DFT results

At the LDA level, NiFe [C2/m] shows a net spin moment of 1.56 μ_B/atom. Experimentally, Fe0.5Ni0.5 (alloy, Fm-3m) has a saturation moment per atom of 1.56 μB (single crystal, 300 K, disordered, volume magnetization).
According to GGA-PBEsol, MoVS4 [P-6m2, No. 187] (uniaxially strained by -1% along [1-100]) has a net spin moment of 0.11 μ_B/atom.
According to GGA-PBEsol, CoNiCu [P3m1, No. 156] has a net spin moment of 0.69 μ_B/atom.
At the GGA-PBE level, CdMn3Se4 [P3m1, No. 156] (+1.6% equibiaxial strain in (0001)) shows a net spin moment of 1.88 μ_B/atom.
At the GGA-PBE level, rhombohedral LaFeO3 (-4.5% equibiaxial strain in (0001)) shows a net spin moment of 0.00 μ_B/atom. Experimentally, unstrained LaFeO3 (orthorhombic perovskite, Pnma) has a saturation moment per atom of 0.0088 μB (single crystal, in a saturating field, weak ferromagnetic moment of canted antiferromagnet).
According to optB88-vdW, NiS [P63/mmc, No. 194] (at the lattice parameters of NiSe) has a net spin moment of 0.00 μ_B/atom.
At the GGA-PBE level, Ti2Rh3Co3 [P-4m2] (remark: doubtful) shows a net spin moment of 0.20 μ_B/atom.
At the r²SCAN level, Tl5HgVO6 [P-31c, No. 163] shows a net spin moment of 0.00 μ_B/atom.
According to GGA-PBEsol, HfCr [P-6m2, No. 187] has a net spin moment of 1.04 μ_B/atom.
According to GGA-PBEsol, Co2GaSn [P4/mmm, No. 123] (under 3 GPa pressure) has a net spin moment of 0.34 μ_B/atom.
At the BLYP level, HfTi2VO8 [Pm, No. 6] (+2.4% [100] uniaxial strain, lateral dimensions fixed) shows a net spin moment of 0.08 μ_B/atom.
According to GGA-PBE, Lu4Ni7Ge6 [Im-3m, No. 229] has a net spin moment of 0.00 μ_B/atom.
At the LDA level, LaBiFe2O6 [R3, No. 146] (+1% equibiaxial strain in (0001)) shows a net spin moment of 0.00 μ_B/atom.
At the rSCAN level, L10 NiPt [P4/mmm, No. 123] shows a net spin moment of 0.64 μ_B/atom. Measurements on Ni0.5Pt0.5 (alloy, Fm-3m) find a saturation moment per atom of 0.22 μB (average moment per atom).
At the r2SCAN+rVV10 level, Mo4FeCoB4 [P4/m, No. 83] (-1% equibiaxial strain in (110)) shows a net spin moment of 0.34 μ_B/atom.
According to GGA-PBE, Mn3SSe2 [C2/m] has a net spin moment of 0.00 μ_B/atom.